Simulation summary

Compound & Space group & System & Theory & Remark & Result & observed \\
\hline
hexagonal potassium antimonide & - & - & GW (G0W0@PBE) & - & computed E$_g$ 0.7 eV & band gap 1.1 eV (hexagonal, n-type photocathode) \\
wurtzite gallium nitride & P6$_3$mc & +1.5% shear strain between [1-100] and [0001] & PET-OMat-S (machine-learned potential) & without LO-TO splitting & highest-frequency Γ mode without LO–TO splitting 665 cm⁻¹ & unstrained GaN (P63mc): highest zone-centre phonon 692 cm⁻¹ (300 K, inelastic x-ray scattering) \\